DFT results

cubic NaClO₃ by MS2 => formation energy -0.6 eV per atom [experimental value: formation enthalpy -365.8 kJ/mol (298 K)]
C14 YOs₂ by DFT (PBE) => formation energy -0.3 eV per atom [experimental value: formation enthalpy -74.4 kJ/mol (powder, direct synthesis calorimetry at 1473 K)]
B2 FeAl by optB88-vdW => formation energy -0.3 eV per atom [experimental value: formation enthalpy -50 kJ/mol (B2)]
TmPt3 [Pm-3m] by SCAN => formation energy -1.2 eV per atom [experimental value: formation enthalpy -364 kJ/mol (give or take 0.022, by direct synthesis calorimetry)]
1T-CrTe₂ [P3̄m1, No. 164] by optB86b-vdW => formation energy -0.2 eV per atom
B1 RbBr by B3LYP => formation energy -2.0 eV per atom [experimental value: formation enthalpy -394.6 kJ/mol (cubic, 298 K)]
monoclinic FeTe₂O₅Br [P2₁/c, No. 14] by BLYP (remark: it relaxed far from the starting structure) => formation energy -1.0 eV per atom
monoclinic AuCl₃ (gold chloride) [P2₁/c, No. 14] by PET-OMat (a learned potential that was trained on PBE), at its own relaxed structure and not DFT's => formation energy -0.3 eV per atom [experimental value: formation enthalpy -115 kJ/mol (298 K)]
monazite LaPO₄ by revTPSS => formation energy -3.1 eV per atom [experimental value: formation enthalpy -1994 kJ/mol (powder, 298 K, oxide melt solution calorimetry)]
rocksalt MnS by r²SCANh => formation energy -1.2 eV per atom [experimental value: formation enthalpy -213.8 kJ/mol, or -1.108 eV/atom (alabandite, 298.15 K)]
Pd3P2S8 [P-3m1] by r²SCAN+rVV10 => formation energy -0.4 eV per atom
Ir2S3 [Pbcn] by r²SCAN0 => formation energy -0.7 eV per atom [experimental value: formation enthalpy -56 kcal/mol (298 K)]
cubic Pd-Zr-Ga compound Pd₂ZrGa [Fm3̄m, No. 225] by r2SCAN meta-GGA => formation energy -0.7 eV per atom
pyrite-type OsS₂ by HSE06 hybrid DFT => formation energy -0.5 eV per atom [experimental value: formation enthalpy -35 kcal/mol (298 K)]
ilmenite-type MgSiO₃ by DFT (PBE) => formation energy -2.7 eV per atom [experimental value: formation enthalpy -1490 kJ/mol (ilmenite, 298 K)]
cubic perovskite BaIrO₃ by rVV10 => formation energy -1.7 eV per atom
monoclinic NiP₂ [C2/c, No. 15] by rVV10 => formation energy -0.3 eV per atom [experimental value: formation enthalpy -129.3 kJ/mol (298 K, relative to white phosphorus)]
Cu3Au-type PdCu₃ by PBE+D3 => formation energy -0.1 eV per atom
tetragonal Ta₅Ge₃ (tantalum germanide) [I4/mcm, No. 140] by revTPSS => formation energy -0.5 eV per atom
PbBiO2Cl [Cmcm] by r2SCAN meta-GGA => formation energy -1.4 eV per atom
cubic Ti-Co-Sn compound TiCoSn [F4̄3m, No. 216] by BEEF-vdW => formation energy -0.2 eV per atom
wakefieldite (YVO₄) by DFT (PBEsol) => formation energy -3.1 eV per atom
inverse spinel CoGa₂O₄ [Imma, No. 74] by DFT-LDA => formation energy -1.8 eV per atom
rutile TiO₂ by r²SCAN+D3 => formation energy -3.3 eV per atom [experimental value: formation enthalpy -943.9 kJ/mol (298 K, CODATA review of thermochemical data)]
monoclinic B2S3 [P21/c] by HSE06 hybrid DFT => formation energy -0.5 eV per atom [experimental value: formation enthalpy -252.3 kJ/mol (monoclinic, 298 K)]
rock-salt NaF [Fm-3m] by optB88-vdW => formation energy -2.9 eV per atom [experimental value: formation enthalpy -137.1 kcal/mol (villiaumite)]
monoclinic Tl₂Hg₃Te₄ (thallium mercury telluride) [C2/c, No. 15] by optB86b-vdW => formation energy -0.2 eV per atom
rhombohedral RbClO₃ [R3m, No. 160] by DFT-LDA => formation energy -1.1 eV per atom [experimental value: formation enthalpy -402.9 kJ/mol (298 K)]
inverse spinel NiFe₂O₄ [Imma, No. 74] by DFT (PBEsol) => formation energy -1.2 eV per atom [experimental value: NiFe2O4 (Fd-3m): formation enthalpy -1084 kJ/mol (298 K)]
tetragonal BaCuTeF [P4/nmm, No. 129] by rev-vdW-DF2 => formation energy -2.0 eV per atom
CeRu4Sb12 [Im-3] by DFT-LDA => formation energy -0.3 eV per atom
tetragonal Mn₂Sb by PET-OMat (a learned potential that was trained on PBE), at its own relaxed structure and not DFT's => formation energy 0.1 eV per atom [experimental value: formation enthalpy -7.8 kcal/mol (298 K)]